{"compound": "PbSi7C8", "space_group": "P3m1", "system": "at p = 12 GPa", "method": "GFN1-xTB (tight binding)", "volume [Å³ per atom]": 11.3}
{"compound": "Ga3SbAs2", "space_group": "P3m1", "method": "PET-OMAD-S (machine-learned potential)", "lowest optical phonon at the zone centre (negative if imaginary) [cm⁻¹]": 46.78}
{"compound": "TaSe2", "space_group": "R-3m", "observed": "TaSe2 (P63/mmc): volume = 21.67 Å³/atom (diffraction)", "method": "vdW-DF2", "volume [Å³ per atom]": 25.4}
{"compound": "TiNb2CN2", "space_group": "P3m1", "method": "r2SCAN+rVV10", "density of states within about 0.2 eV of the Fermi level [states/eV per atom]": 0.444}
{"compound": "AlB3N3P", "space_group": "Pmm2", "system": "at p = 3 GPa", "method": "HSE06@PBE", "calculated smallest direct gap [eV]": 2.022}
{"compound": "Ge3Si3N8", "space_group": "Imm2", "system": "+2.25% uniaxial strain along [100]", "method": "PBE+D3(BJ)", "electron effective mass [electron masses]": 0.37}
{"compound": "CdZnS2", "space_group": "P3m1", "system": "(0001) plane strained biaxially by +4.5%", "method": "PET-MAD-S 1.6 (machine-learned potential)", "volume [Å³ per atom]": 23.6}
{"compound": "Ga2BC2", "space_group": "I4/mmm", "method": "DFT (r2SCAN)", "density of states within about 0.2 eV of the Fermi level [states/eV per atom]": 0.145}
{"compound": "W2MoO9", "space_group": "Cmmm", "system": "at p = 5 GPa", "method": "HSE06@PBE", "calculated band gap [eV]": 1.86}
{"compound": "nickel oxide (NiO)", "space_group": "R-3m", "observed": "NiO (Fm-3m): volume = 9.11 Å³/atom (diffraction)", "method": "DFT-LDA", "volume [Å³ per atom]": 8.4}
{"compound": "Mo2Ti3N5", "space_group": "Immm", "method": "DFT (r2SCAN)", "density of states within about 0.2 eV of the Fermi level [states/eV per atom]": 0.386}
{"compound": "Zr3GeO8", "space_group": "P2/m", "method": "hybrid DFT (HSE06)", "calculated band gap [eV]": 3.88}